First-principles data

formula & symmetry & functional & bulk modulus [GPa] & lab value \\
\hline
cubic Hf3N4 & I-43d & r2SCAN+rVV10 & 234 & bulk modulus = 227 GPa (powder, compression measurements) \\
Ca2TaMoO6 & P2_1/m, no. 11 & r2SCAN meta-GGA & 175 & - \\
Te2SeO7 & Pmn2_1, no. 31 & r2SCAN+rVV10 & 35 & - \\
ScZr2Sb & Cmcm, no. 63 & r2SCAN meta-GGA & 86 & - \\
ZnInGaS4 & I-4, no. 82 & r2SCAN meta-GGA & 44 & - \\
MgTeO3 (magnesium tellurite) & R-3, no. 148 & r2SCAN meta-GGA & 52 & - \\
Ra3Ir2O9 & R-3c, no. 167 & r2SCAN meta-GGA & 72 & - \\
Ni6GeO8 & Fm-3m, no. 225 & r2SCAN+U & 186 & - \\